InGaSb2 [Cm] by PBEsol => θD from the mean sound velocity 215.0 K
corundum V2O3 [R-3c], -1% biaxial strain in the (10-10) plane by HSE06 => net magnetic moment μ 0.80 μB per atom
WIr [Cmmm] by r²SCAN => V/N 15.1 A^3/atom; vs lab value: WIr (Pmma): volume = 14.78 Å³/atom (diffraction)
In2Ga4PBi5 [P3m1] by WC => V/N 32.1 A^3/atom
TiPtAl2 [P4/mmm] by rSCAN => calculated energy band gap 0.00 eV
Ce3CrN [Pm-3m] by PBEsol => softest optical mode frequency at q = 0 (negative if unstable) 55.39 cm^-1
TlCu2InCl6 [R-3], at 4 GPa by r²SCAN => V/N 23.6 A^3/atom
Tl2CuAgS2 [P-4m2] by r2SCAN+rVV10 => V/N 21.9 A^3/atom
NaBaLaI6 [P3] by HSE06+BSE (remark: doubtful) => binding energy of the lowest Q = 0 exciton 0.800 eV, energy of the lowest optically active exciton 3.198 eV, index of refraction at 589 nm (excitons included) 2.250
ordered Sn0.5Si0.5O2 [Cmmm] by HSE06 => V/N 9.8 A^3/atom
NbPt2 [Immm], +1.5% shear strain between [100] and [001] by HSE06 => softest optical mode frequency at q = 0 (negative if unstable) 107.7 cm^-1
Y3Zn2Ga [P-3m1] by PBEsol (remark: without LO-TO splitting) => top zone-centre optical mode 174 cm^-1